ScNbAs2Cl2 (P-6m2) by MS2 => DOS within ~0.2 eV of E_F 0.627 states/eV per atom
rocksalt lithium bromide (Fm3̄m, #225) by PBE+D3 => V/N 20.0 A^3/atom; vs expt.: volume = 20.81 Å³/atom (diffraction)
GeSiN2 (R3m) by rSCAN => conduction-band effective mass 0.48 m_e
SrCaRu2O6 (I-42m) by r²SCAN => enthalpy of formation -2.07 eV per atom
Sn₂Pb₅S₅Se₂ (R3m, #160), +3% (101̄0) biaxial strain, out-of-plane dimension fixed by PET-OMAD-S (machine-learned potential) => total energy per atom referenced to zero strain 15.57 meV atom⁻¹, mean biaxial stress (tension positive) 2.751 GPa
PbCdLa₃Ca₃ (R3̄m, #166) by MACE-MPA-0 (machine-learned potential) => enthalpy of formation -0.22 eV per atom
V₂NaO₅ (Pmmn, #59), initial space group Pmmn by GGA-PBE => maximum spin magnetic moment on a single atom 0.628 μB
Cu₂Mg₃P₂S (P4/mmm, #123) by r2SCAN+D4 => calculated electronic band gap 0.00 eV
Ti₃HfLa₄O₁₄ (R3̄m, #166), -3.6% (0001) biaxial strain by r2SCAN0 => calculated direct band gap 5.621 eV
SnAuAg₂ (F4̄3m, #216), lattice fixed to that of Li₂AuSn by r²SCAN => calculated electronic band gap 0.00 eV
InScO₃ (R3c, #161), +2.4% (0001) biaxial strain by PET-MAD-S 1.6 (machine-learned potential) => V/N 12.5 A^3/atom
In₂Sc₂YN₅ (R3m, #160) by PET-OMat-S (machine-learned potential) => enthalpy of formation -1.01 eV per atom
Al₂ScB₅P₈ (Cm, #8) by r²SCAN => mass density 2.782 g/cm³, mean distance to the closest neighbouring atom 2.076 Å, unit-cell parameter a 11.85 Å, length of lattice vector b 6.975 Å, lattice parameter c 6.239 Å, conventional unit cell angle β 111.9 degrees
L1₁-ordered CuPt by GGA-PBEsol (remark: doubtful: it includes the strain energy of another functional's geometry) => enthalpy of formation -0.14 eV per atom
TiTaAlC (P-3m1), P-3m1 order with 17% unlike pairs by GGA-PBE (remark: doubtful: it includes the strain energy of another functional's geometry) => enthalpy of formation -0.68 eV per atom
famatinite Cu₃SbS₄ (I4̄2m, #121), -0.75% (001) biaxial strain by GGA-PBEsol (remark: doubtful) => DOS within ~0.2 eV of E_F 0.236 states/eV per atom